r²SCAN run on ZrAl2Si2 (P-3m1) finished: heat of formation = -0.25 eV/atom
HSE06+D3(BJ) run on TaS2H (R3m) finished: theoretical energy gap = 2.72 eV
GGA-PBEsol run on barium silver antimonide BaAgSb (P6_3/mmc, hexagonal) finished: mean atomic volume = 30.4 Å^3/atom; vs experiment: volume = 30.99 Å³/atom (diffraction)
PET-OMat-S (machine-learned potential) run on Sc-Hf-Co compound ScHfCo4 (F-43m, cubic) finished: Voigt–Reuss–Hill shear modulus = 65.46 GPa, isotropic Young's modulus in the Voigt–Reuss–Hill (VRH) scheme = 171.4 GPa, second-order elastic constant C11 = 220.1 GPa, second-order elastic constant C12 = 114.0 GPa, second-order elastic constant C44 = 75.37 GPa, Poisson's ratio (Hill) = 0.309
SevenNet-l3i5 (machine-learned potential) run on La-Ti-Rh-Zn compound LaTiRh2Zn (I-4m2, tetragonal) (remark: without LO-TO splitting) finished: highest optical phonon frequency at Γ = 223 cm-1
LDA run on BaLa3Al8 (P3m1) (remark: doubtful: it includes the strain energy of another functional's geometry) finished: heat of formation = -0.40 eV/atom
TASK run on B2NP (I-42d), -3.6% biaxial strain in the (001) plane, other dimensions held finished: theoretical energy gap = 2.49 eV
GGA-PBEsol run on Rb2SrCd2S4 (C2/m), -2% biaxial strain in the (001) plane finished: static relative permittivity = 10.0